Calculated properties

Cs2PtH4(100) slab in P42/mnm, film thickness 12.2 Å / HSE12s / computed lowest direct band-gap energy E_dir: 3.965 eV
zinc germanium nitride(11-20) slab in R3m, film thickness 8.0 Å / HSE06 hybrid DFT / computed lowest direct band-gap energy E_dir: 1.416 eV; vs measured: bulk ZnGeN2 (Pna21): band gap 3.4 eV (photoluminescence)
ordered HfS0.5Se1.5 in P21/m, two-dimensional structure, 2-layer slab / r²SCAN+D3(BJ) / computed lowest direct band-gap energy E_dir: 1.014 eV; vs measured: bulk HfS0.5Se1.5 (alloy, P-3m1): band gap 1.35 eV (300 K, optical absorption edge)
CdHgZnSe3(010) slab in Cm, film thickness 4.2 Å / HSE06 hybrid DFT / computed lowest direct band-gap energy E_dir: 2.560 eV
Ba2Ta2O7 in C2/m, (110) surface, 12.4 Å film / DFT (PBEsol) / computed lowest direct band-gap energy E_dir: 3.982 eV
Al3As2Sb(10-10) slab in P63mc, film thickness 10.7 Å / DFT-LDA / computed lowest direct band-gap energy E_dir: 0.894 eV
La2WN4 in Fddd / HSE06 hybrid DFT / computed lowest direct band-gap energy E_dir: 2.579 eV
LiSeAsS in Cm, (010) surface, 13.2 Å film / HSE06 hybrid DFT / computed lowest direct band-gap energy E_dir: 1.053 eV
InGa2As2Sb(100) slab in I-4m2, film thickness 4.2 Å / HSE06 hybrid DFT / computed lowest direct band-gap energy E_dir: 1.455 eV
CdZn4Se4Te in R3m / HSE06 hybrid DFT / computed lowest direct band-gap energy E_dir: 0.659 eV
LaZnPS(11-20) slab in R-3m, film thickness 8.6 Å / HISS / computed lowest direct band-gap energy E_dir: 2.532 eV
strontium tellurate(100) slab in Pbcn, film thickness 8.4 Å / DFT (PBEsol) / computed lowest direct band-gap energy E_dir: 1.440 eV
CuSnSbSe3 in P21/m / HISS / computed lowest direct band-gap energy E_dir: 0.963 eV / directionally averaged hole effective mass (harmonic mean): 0.325 mₑ
Cs2ThI6(111) slab in Fm-3m, film thickness 20.6 Å / HSE06 hybrid DFT / computed lowest direct band-gap energy E_dir: 4.108 eV
Rb2ZrBr6 in Fm-3m / GW (G0W0@r²SCAN) / computed lowest direct band-gap energy E_dir: 5.138 eV
ceria, film with its surfaces parallel to the (111) planes, thickness of about 9 Å, with substitution of the outermost O by S / HISS / computed lowest direct band-gap energy E_dir: 2.689 eV
Ag2In2GeO6(110) slab in C2/m, film thickness 9.4 Å / HSE06 hybrid DFT / computed lowest direct band-gap energy E_dir: 2.140 eV
ScBi4SbTe9 in Cm, two-dimensional structure, 2-layer slab / DFT-LDA / computed lowest direct band-gap energy E_dir: 0.764 eV
AuGaSe2 in Pna21 / TASK / computed lowest direct band-gap energy E_dir: 2.049 eV
cadmium sulfide in R3m / DFT-LDA / computed lowest direct band-gap energy E_dir: 0.796 eV; vs measured: CdS (P63mc): band gap 2.53 eV (298 K)
Hf3ZrS2Se6 in Pm, two-dimensional structure, 1L / TPSS / computed lowest direct band-gap energy E_dir: 0.730 eV
In2SeS in Pmn21, (110) surface, 3.8 Å film / r2SCAN meta-GGA / computed lowest direct band-gap energy E_dir: 1.400 eV
CaZrO3 in Cmcm, (010) surface, 10.3 Å film / TASK (remark: doubtful) / computed lowest direct band-gap energy E_dir: 2.674 eV
MgZn4Se4Te in Cm / HSE06 hybrid DFT / computed lowest direct band-gap energy E_dir: 2.164 eV
CsKNa2Te2(10-10) slab in P-3m1, film thickness 18.5 Å / DFT-LDA / computed lowest direct band-gap energy E_dir: 1.209 eV
ZnGePAs in Cc, (010) surface, 3.9 Å film / DFT (PBEsol) / computed lowest direct band-gap energy E_dir: 1.254 eV
ordered HfS1.5Se0.5 in P21/m, two-dimensional structure, 3-layer slab / DFT-LDA / computed lowest direct band-gap energy E_dir: 0.766 eV
CsCaInBr6(11-20) slab in P312, film thickness 7.2 Å / HSE06 hybrid DFT / computed lowest direct band-gap energy E_dir: 3.701 eV
ordered Mg0.25Zn0.75O(010) slab in P21/m, film thickness 6.0 Å / r2SCAN meta-GGA / computed lowest direct band-gap energy E_dir: 1.015 eV; vs measured: Mg0.25Zn0.75O (alloy, P63mc): band gap 3.83 eV (film, optical absorption)
ordered GeSe0.5Te0.5(010) slab in Cm, film thickness 8.1 Å / HSE06 hybrid DFT / computed lowest direct band-gap energy E_dir: 1.369 eV
Zn2Ge3O8 in C2/m / HISS / computed lowest direct band-gap energy E_dir: 5.377 eV
Ga3AlAs2Sb2(010) slab in Cm, film thickness 6.3 Å / HSE06 hybrid DFT / computed lowest direct band-gap energy E_dir: 0.909 eV